Q: What does DFT (r2SCAN) give for ScInGaN3 [C2/m]?
A: The lattice constant a is 16.39 Å, the lattice constant b is 3.182 Å and the lattice constant c is 5.420 Å.

Q: What does MACE-MPA-0 (machine-learned potential) give for Ca4IrZn [C2/c]?
A: The formation energy is -0.28 eV/atom.

Task: estimate the PET-MAD-S 1.6+D3(BJ) (machine-learned potential) result for an isolated sheet of HfSTe [P2/m] (4 layers).
Answer: cleavage energy 0.40 J/m2

Task: estimate the DFT (r2SCAN) result for the neutral yttrium vacancy in Y3GaN [Pm-3m] (40-atom cell).
Answer: mean outward shift of the defect site's first shell of neighbours 0.090 Å and largest shift of a host atom 0.192 Å

Q: What does HISS give for a (001)-oriented surface of KMnO4 [Pnma] (3.7 Å film)?
A: The computed smallest direct gap is 4.351 eV.

Q: What does DFT (r2SCAN) give for aluminum substituting for cadmium (site 2 of 3) in Cd3PCl3 [Pm] (1 in 12)?
A: The substitution energy is 0.30 eV.

Task: estimate the r2SCAN+SOC result for a (101)-oriented surface of CaV2Ga4 [I4/mmm] (8.1 Å film).
Answer: density of states within about 0.2 eV of the Fermi level 0.579 states/eV per atom

Task: estimate the hybrid DFT (HSE06) result for Ag4HgGe2S7 [Cc] (remark: doubtful: it includes the strain energy of another functional's geometry).
Answer: formation energy -0.32 eV/atom

Q: What does hybrid DFT (HSE06) give for LuPtAl [Pnma] (remark: doubtful: it includes the strain energy of another functional's geometry)?
A: The formation energy is -1.30 eV/atom.

Task: estimate the PET-OMAD-S (machine-learned potential) result for a (010)-oriented surface of Pt5In [Cmmm] (6.0 Å film).
Answer: surface energy 2.05 J/m2

Task: estimate the DFT (LDA) result for Si substituting for S in famatinite Cu3SbS4 [I-42m] (1 in 16).
Answer: density of states within about 0.4 eV of the Fermi level 0.319 states/eV per atom

Task: estimate the hybrid DFT (HSE06) result for a (100)-oriented surface of BiPO4 [Cmcm] (3.5 Å film).
Answer: computed band gap 4.67 eV
Experimentally, bulk BiPO4 (P21/c) has a band gap of 4.49 eV (powder, diffuse reflectance).

Task: estimate the DFT-PBEsol result for a (11-20) film of PtFeO2 (about 8 Å thick (on the ordered crystal's own axes), with Ni for the outermost Fe).
Answer: work function 4.79 eV

Q: What does r2SCAN+D4 give for Cu2O [Pn-3m] (remark: doubtful: it includes the strain energy of another functional's geometry)?
A: The formation energy is -0.48 eV/atom.
When it is measured, the formation enthalpy is -170 kJ/mol (cuprite).

Q: What does PET-OMat-S (machine-learned potential) give for Sr2Ca2MgCdP4 [Cm]?
A: The shear modulus (Hill average) is 29.25 GPa, the Young's modulus (Hill average) is 71.92 GPa, the highest zone-centre vibration of the computed cell is 328.6 cm⁻¹, the energy of mixing from SrCaMgP2 and SrCaCdP2 in the Cmc21 structure is -0.062 meV/atom, the Poisson's ratio (Hill average) is 0.229 and the longitudinal speed of sound in a polycrystal is 4.954 km/s.

Task: estimate the vdW-DF2 result for Nb [Fd-3m].
Answer: density of states within about 0.2 eV of the Fermi level 1.034 states/eV per atom

Q: What does DFT (r2SCAN) give for the (110) surface of Hf5Ru4Ni [P4/mmm] (9.0 Å film)?
A: The surface energy is 2.27 J/m2.

Q: What does hybrid DFT (HSE06) give for a (11-20)-oriented surface of Cd4HgSTe4 [R3m] (4.5 Å film)?
A: The ionization energy is 5.86 eV.

Q: What does hybrid DFT (HSE06) give for a (11-20)-oriented surface of RbLiPdF6 [P312] (10.5 Å film)?
A: The computed band gap is 0.90 eV.

Task: estimate the DFT (LDA) result for the (11-20) surface of Y2Cu2GeSn [P3m1] (6.5 Å film).
Answer: work function 4.03 eV

Q: What does SG4 give for a (010)-oriented surface of PdCu5Zn6 [Cmmm] (17.2 Å film) (remark: doubtful: it includes the strain energy of another functional's geometry)?
A: The surface energy is 1.59 J/m2.

Task: estimate the DFT (r2SCAN) result for a (100)-oriented surface of YRh2B2C [I4/mmm] (3.7 Å film).
Answer: mean distance to the nearest neighbour 1.833 Å, distance between the film's outermost nuclei 1.922 Å and shortest distance between two atoms 1.478 Å

Q: What does DFT (r2SCAN) give for a neutral Zn vacancy (4-fold site) in Ba2PdZn3Ga4 [P-4m2] (30-atom cell)?
A: The density of states within about 0.4 eV of the Fermi level is 0.478 states/eV per atom.

Task: estimate the DFT (r2SCAN) result for the (100) surface of SrLaNiO4 [I4mm] (3.8 Å film).
Answer: largest spin moment on one atom 0.864 μB